[optB88-vdW] AgZnGaS3 (Cm, No. 8) (remark: without LO-TO splitting): highest phonon wavenumber at q = 0 (without LO–TO splitting) = 365 1/cm
[r²SCAN+D4] Sr3As2 (P-3m1, No. 164): reciprocal of the direction-averaged inverse hole effective mass = 0.352 m_e
[HISS] La2TeSeH2 (P-6m2, No. 187), on the lattice of Lu2TeSeH2: calculated lowest direct band-gap energy E_dir = 2.552 eV
[PBEsol+DMFT] HfNbSi2C4 (P3m1, No. 156), -0.75% biaxial strain in the (0001) plane: highest long-lived on-site d-electron moment in the paramagnetic (PM) phase = 0.073 μ_B, maximum instantaneous local moment of a d shell = 1.613 μ_B, quasiparticle mass enhancement factor m*/mb = 1.032
[evGW@r²SCAN] Sr3Ga3Ge2SbO14 (P321, No. 150), +1.5% biaxial strain in the (0001) plane: calculated lowest direct band-gap energy E_dir = 6.213 eV
[MACE-MPA-0 (machine-learned potential)] LuScTa2O8 (C2, No. 5): incompressibility = 162 GPa
[DFT-HSE06] ScHfZnGa (P4mm, No. 99): DOS within ~0.2 eV of EF = 0.248 states/eV per atom, average electron speed at the Fermi level = 3.389 10⁵ m/s
[BEEF-vdW] Zr3Pt6Fe2Co (C2/m, No. 12): average volume per atom = 15.9 Å³ per atom
[DFT-r2SCAN] Sr5Se4Te (Immm): reciprocal of the direction-averaged inverse hole effective mass = 0.498 m_e
[DFT-r2SCAN] In5AlAs2Sb4 (P3m1, No. 156): average volume per atom = 31.9 Å³ per atom
[RPA@r²SCAN] VRuSi (I4mm): formation energy per atom = -0.44 eV/atom
[DFT (LDA)] ordered Sn0.125Ge0.125Si0.75 (Pm, No. 6) (remark: without LO-TO splitting): highest phonon wavenumber at q = 0 (without LO–TO splitting) = 501 1/cm
[DFT-PBEsol] Au2AlBSe4 (I-4, No. 82): lowest Γ-point phonon frequency excluding acoustic modes (imaginary reported as negative) = -25.31 1/cm
[AM05] ZrRu4Zn2Ge (P4/mmm, No. 123): DOS within ~0.2 eV of EF = 0.963 states/eV per atom
[DFT-PBEsol] NaInTe2 (C2): conduction-band effective mass = 0.10 m_e
[optB88-vdW] TaHfMo2P4 (Amm2, No. 38): DOS within ~0.2 eV of EF = 0.319 states/eV per atom
[DFT-HSE06] V2NiPt2Pd (Pmm2, No. 25): DOS within ~0.4 eV of EF = 0.546 states/eV per atom, maximum zone-centre vibrational frequency of the computational cell = 270.9 1/cm, energy relative to the composition-weighted average of V2Pt3Pd and V2Ni3Pd in their Pmm2 forms = -20.68 meV atom⁻¹
[r²SCAN+D3(BJ)] ordered Ga0.5Al0.5N (R3m, No. 160), +1% uniaxial strain along [11-20]: average volume per atom = 11.1 Å³ per atom
[DFT-HSE06] ordered Sn0.375Ge0.25Si0.375 (P3m1, No. 156): calculated Eg = 0.00 eV
[PET-OMat-S (machine-learned potential)] HgBe3Se4 (P-43m): lowest Γ-point phonon frequency excluding acoustic modes (imaginary reported as negative) = 58.47 1/cm
[DFT-PBEsol] Na2LiTaS4 (P-42m): average volume per atom = 35.6 Å³ per atom
[DFT-PBEsol] Sr6Ag3AlSn2 (C2), +1% uniaxial strain along [001] (remark: without LO-TO splitting): highest phonon wavenumber at q = 0 (without LO–TO splitting) = 222 1/cm
[DFT-r2SCAN] Sc2Ir (I4/mmm, No. 139) (remark: doubtful): λep = 0.417
[DFT-PBEsol] Al6MoWCo4 (I4/mmm, No. 139), on the lattice of Ti6MoWCo4: DOS within ~0.4 eV of EF = 0.740 states/eV per atom, spin polarization P close to the Fermi level = 4.66 %, highest spin moment of any atom = 0.418 μ_B
[DFT-HSE06] KRbZrClI3Br2 (P1, No. 1): average volume per atom = 40.5 Å³ per atom
[OFR2] TaAl3 (P4/mmm, No. 123): average volume per atom = 16.3 Å³ per atom; vs experiment: TaAl3 (I4/mmm): volume 15.75 Å³/atom (293 K, diffraction)
[DFT-HSE06] CoAu2CuSn2 (Immm, No. 71), +0.75% uniaxial strain along [100] (remark: not the ground state): DOS within ~0.2 eV of EF = 0.311 states/eV per atom, spin polarization P close to the Fermi level = -15.68 %, highest spin moment of any atom = 2.047 μ_B
[DFT (LDA)] InAl4As2P3 (R3m, No. 160): average volume per atom = 21.9 Å³ per atom
[DFT-r2SCAN] BeZn3Te4 (P-43m, No. 215), -1.5% biaxial strain in the (001) plane: calculated Eg = 2.22 eV
[DFT-r2SCAN] ordered Hf0.5Ti0.5Se2 (Pmn2_1, No. 31): reciprocal of the direction-averaged inverse hole effective mass = 0.878 m_e
[DFT (LDA)] Al2Ga2P3As (P3m1, No. 156): formation energy per atom = -0.46 eV/atom
[DFT-PBEsol] YTiRh2 (P4/mmm, No. 123): Debye characteristic temperature from elastic data = 309.6 K